Simulation summary

Formula & Space group & System & experiment & Functional & Remark & Result \\
\hline
orthorhombic ZnCaOS & Cmc2_1, orthorhombic & - & - & HSE06 & - & electronic permittivity 4.10; refractive index 2.03; birefringence 0.131; reflectance below the gap 0.115; electronic polarisability 8.54 Å³ per formula unit \\
cubic Ir4Ca3Ge4 & I-43m, cubic & - & Debye temperature 235 K (polycrystal, calorimetric, relaxation calorimetry) & r2SCAN & - & highest phonon frequency 314 cm-1; mean phonon frequency 155 cm-1; Debye temperature of the mean phonon frequency 298 K; widest phonon gap 66 cm-1; zero point energy 28.9 meV/atom; isochoric specific heat at 298 K 0.220 J/(g K) \\
ordered spinel Fe5LiO8 & - & at 600 K & - & r2SCAN+U & - & cubic forces at classical thermal displacements percent of harmonic 24; four phonon percent of heat carrying phonons scattering 7; tunnelling percent of conductivity 15 \\
tetragonal MnNaSb & P4/nmm, tetragonal & at 300 K & - & r2SCAN & - & lattice thermal conductivity 3.3 W/(m K); isotopically pure lattice thermal conductivity 3.3 W/(m K); lattice thermal conductivity in 100 nm grains 2.3 W/(m K); lattice thermal diffusivity 2.1 mm²/s; isochoric heat capacity 1.62 MJ/(m³ K); heat capacity weighted anharmonic linewidth percent of frequency 1.6 \\
Y2CoPtO6 & P21/c & - & - & r2SCAN+U & without LO-TO splitting & highest zone-center phonon 619 cm-1 \\
Cs2UO4 & I4/mmm & holes & - & HSE06+SOC & - & highest power factor over relaxation time (300 K) 9.4 ×10¹⁰ W/(m K² s); highest power factor over relaxation time (600 K) 25 ×10¹⁰ W/(m K² s); highest power factor over relaxation time (900 K) 39 ×10¹⁰ W/(m K² s) \\
monoclinic In6S7 & P2_1/m, monoclinic & at 300 K & - & r2SCAN & - & median free path (heat carriers) 2.8 nm; median speed (heat carriers) 1.3 km/s; median lifetime (heat carriers) 2.3 ps \\
orthorhombic CuYBaSe3 & Cmcm, orthorhombic & - & - & r2SCAN and r2SCAN+rVV10 & - & highest polar longitudinal frequency 244 cm-1 \\
rhombohedral Al4CdAs4Se & R3m, rhombohedral & - & - & r2SCAN & - & mean on site force constant (Cd) 98 N/m; mean on site force constant (Al) 160 N/m; mean on site force constant (As) 169 N/m; mean on site force constant (Se) 133 N/m \\
orthorhombic Fe2V4Si5 & Ibam, orthorhombic & at 600 K & - & r2SCAN & - & cubic forces at classical thermal displacements percent of harmonic 19; four phonon percent of heat carrying phonons scattering 6; tunnelling percent of conductivity 11 \\
GdBi2O4I & P4/mmm & - & - & r2SCAN & - & energy above hull 0.0 meV/atom; cohesive energy 4.71 eV/atom; density 8.46 g/cm³; formation energy with spin-orbit coupling -1.942 eV/atom \\
rock-salt SrS & Fm-3m & holes & - & HSE06+SOC & - & highest power factor over relaxation time (with a coefficient of at least 100 microvolt per K, 300 K) 9.2 ×10¹⁰ W/(m K² s) \\
full-Heusler Ni2HfSn & Fm-3m & - & - & r2SCAN & - & mean linear thermal expansion at 300 K 13.4 ppm/K; mean linear thermal expansion from 300 to 1000 K 13.8 ppm/K; fully quasi harmonic thermal expansion at 300 K 14.8 ppm/K; electrons part of thermal expansion 0.1 ppm/K; mean Gruneisen parameter at 300 K 2.50; thermal pressure at 300 K 6.7 MPa/K \\
orthorhombic PdF4 & Fdd2, orthorhombic & - & - & r2SCAN & - & electronic permittivity 4.04; ionic permittivity 0.86; refractive index 2.01; birefringence 0.310; reflectance below the gap 0.113; electronic polarisability 7.51 Å³ per formula unit \\
hexagonal Zn2CuSr2P3 & P6_3/mmc, hexagonal & - & - & r2SCAN & - & volume 20.6 Å³/atom \\
tetragonal In2CdSe4 & I-42m, tetragonal & at 600 K & - & r2SCAN+rVV10 & - & median free path (heat carriers) 22 nm; median speed (heat carriers) 1.6 km/s; median lifetime (heat carriers) 13 ps \\